Simulation summary

- V3MoO6 [R32, #155]: r²SCAN+rVV10 net spin moment 0.00 μB per atom
- CaCo2Si3 [Cmcm, #63]: r2SCAN λ × mean-squared phonon energy from r2SCAN (SOC correction included, if any) 197 meV², logarithmic average phonon frequency ω_log in r2SCAN, including any spin-orbit correction 25.7 meV
- Ca2HgZnSe4 [I-42m]: r²SCAN+rVV10 net spin moment 0.00 μB per atom
- Hg2GeSiAs4 [I-4, #82]: r2SCAN (remark: without scattering by electrons) r2SCAN phonon thermal conductivity in the a direction at 300 K from Boltzmann transport theory 1.15 W/m·K, lattice thermal conductivity along the b axis at 300 K (BTE, r2SCAN) 1.15 W/m·K, lattice thermal conductivity κL in the c direction at 300 K from the phonon BTE with the r2SCAN functional 0.99 W/m·K, isotropic average of the lattice thermal conductivity tensor at 300 K without isotopic disorder (phonon Boltzmann equation, r2SCAN meta-GGA) 1.11 W/m·K, maximum directional lattice thermal conductivity at 300 K from the Boltzmann transport equation with r2SCAN 1.15 W/m·K
- sulvanite-type copper niobium selenide: an optimally tuned hybrid (PBE-based, with a spin-orbit correction) offset of the lowest direct gap above the band gap, calculated with the optimally tuned hybrid 0.55 eV
- BaMnPF [P4/nmm, #129]: HSE06 maximum local magnetic moment 4.17 μ_B, spontaneous magnetization 0.00 T, energy of the lowest non-ferromagnetic order relative to the ferromagnetic state -345 meV per magnetic atom
- LiLuTe2 [P3m1, #156]: r2SCAN r2SCAN phonon thermal conductivity in the a direction at 300 K from Boltzmann transport theory 5.18 W/m·K, lattice thermal conductivity along the b axis at 300 K (BTE, r2SCAN) 5.18 W/m·K, lattice thermal conductivity κL in the c direction at 300 K from the phonon BTE with the r2SCAN functional 3.07 W/m·K, phonon MFP at 50% of cumulative κL at 300 K from the Boltzmann transport equation with r2SCAN 63.8 nm, isotropic average of the lattice thermal conductivity tensor at 300 K without isotopic disorder (phonon Boltzmann equation, r2SCAN meta-GGA) 4.52 W/m·K, fractional four-phonon contribution to the inverse lifetime of heat-carrying phonons at 300 K from Boltzmann transport theory at the r2SCAN level 11.0 %
- Ba2P7Br [P2_1/m, #11]: a model fitted to full electron-phonon transport (PBEsol, on bands fitted to HSE06's) maximum p-type power factor (direction-averaged, from a model fitted to full matrix elements) 3.9 μW/(cm K²), optimal orientation-averaged n-type S²σ from a model fitted to full e-ph matrix elements 3.2 μW/(cm K²)
- ScRu2B3 [Cmcm, #63]: PBEsol incompressibility 263 GPa
- Sr5HgSi2 [I4/mcm, #140]: r2SCAN ΔHf -0.47 eV per atom
- strontium lutetium oxide [Pnma, #62]: r2SCAN crystallographic density Dx 8.56 g/cm3, signed distance to the hull of all other phases (positive above) -26 meV/atom, cohesive energy Ec 6.75 eV per atom
- (150) phosphorus pentaselenide surface [P2_1/c, #14]: r²SCAN+rVV10 specific surface energy 0.19 J m⁻²
- Y4AlN3 [P6_3/mmc, #194]: Meep, on r²SCAN ER of the wire-grid polarizer (WGP) at 365 nm 12.5 dB, 365 nm transmittance as a wire-grid polarizer 68 %
- TbMn6Sn4Ge2 [P6/mmm, #191]: r²SCAN+DMFT at 600 K with a fixed double counting, paramagnetic, with an assumed rate for phonons ρ_DMFT(600 K) 232 μΩ-cm, paramagnetic-state thermoelectric power at 600 K from dynamical mean-field theory -5 μV K⁻¹
- (001) Na2PO3 surface [C2/m, #12]: r2SCAN specific surface energy 0.41 J m⁻²
- Zr3AlN [Cmcm, #63]: r2SCAN ħω_p (r²SCAN) 3.73 eV, r2SCAN resistivity of a square wire of width 8 nm at 300 K 21.6 μΩ-cm, Ziman resistivity ρe-ph at T = 77 K (r²SCAN) 3.80 μΩ-cm, Drude mean free time of electrons at 300 K from the r2SCAN functional 11.1 fs, r2SCAN phonon-limited TCR at 300 K 0.389 % per K, r2SCAN electrical resistivity anisotropy ratio (max/min) 7.54
- CuHgMn2O6 [C2/m, #12]: HSEsol calculated bandgap energy 2.41 eV
- LaMoO4 [C2/c, #15]: HSE06 phonon mean free path at which the normalized cumulative κL reaches 0.5 (BTE with HSE06, T = 300 K) 8.3 nm, 4-phonon scattering normalised by total scattering for heat-transporting modes at 300 K (phonon Boltzmann equation, HSE06 hybrid DFT) 12.5 %
- (0001) hexagonal dicobalt germanide surface: r2SCAN specific surface energy 1.15 J m⁻²
- Cs3BS3 [P2_1/c, #14]: r2SCAN ΔHf -1.25 eV per atom
- Na2Cu2HfS4 [C2/m]: r²SCAN+rVV10 net spin moment 0.00 μB per atom
- lanthanum lutetium oxide [Pnma, #62]: r2SCAN r2SCAN phonon thermal conductivity in the a direction at 300 K from Boltzmann transport theory 2.93 W/m·K, lattice thermal conductivity along the b axis at 300 K (BTE, r2SCAN) 2.86 W/m·K, lattice thermal conductivity κL in the c direction at 300 K from the phonon BTE with the r2SCAN functional 2.79 W/m·K, phonon MFP at 50% of cumulative κL at 300 K from the Boltzmann transport equation with r2SCAN 43.1 nm, isotropic average of the lattice thermal conductivity tensor at 300 K without isotopic disorder (phonon Boltzmann equation, r2SCAN meta-GGA) 2.86 W/m·K, fractional four-phonon contribution to the inverse lifetime of heat-carrying phonons at 300 K from Boltzmann transport theory at the r2SCAN level 17.4 %
- CdGa4Sb4Se [R3m, #160]: HSE06 with spin-orbit coupling where it matters, over all directions average electron effective mass 0.05 m0
- SrBiO3 [P21/c], (010) surface: r2SCAN ionization potential (IP) 5.20 eV
- α-PbO2-type germanium dioxide [Pbcn, #60]: r2SCAN calculated bandgap energy 2.71 eV [expt.: GeO2 (rutile, P42/mnm): band gap 4.68 eV (10 K, optical absorption)]
- Cu2Sn [P4/nmm, #129]: r²SCAN, for the best-conducting or the mean polarisation lowest plasmon energy (best-conducting or mean polarization) 14.27 eV
- (321) V6GeSi surface [Pm-3, #200]: r2SCAN specific surface energy 2.50 J m⁻²
- HfZr3N4 [R-3m]: PBEsol phonon-limited electrical resistivity at 300 K in the lowest-resistivity direction 11.87 μΩ-cm, ρ_max/ρ_min over crystal directions 1.11, Ziman resistivity ρe-ph at T = 77 K 1.13 μΩ-cm, phonon-limited TCR at 300 K 0.433 % per K, electron mean free time in the Drude model at 300 K 5.8 fs, Drude plasma frequency ωp from PBEsol 8.28 eV
- (401) Ti6In2O surface [C2/m, #12]: r2SCAN WF 4.01 eV
- MgRuSn2 [Cmcm, #63]: r²SCAN, with independent particles film extinction coefficient at 193 nm 2.47, index of refraction of the film at 193 nm 1.12, thickness needed to block 193 nm light to OD 3 45 nm
- Ba2Sn3S8 [C2/m]: HSE06 calculated direct band gap 2.16 eV
- (31-1) Cu4FeGe2S7 surface [C2, #5]: r2SCAN (remark: may be polar) specific surface energy 0.53 J m⁻²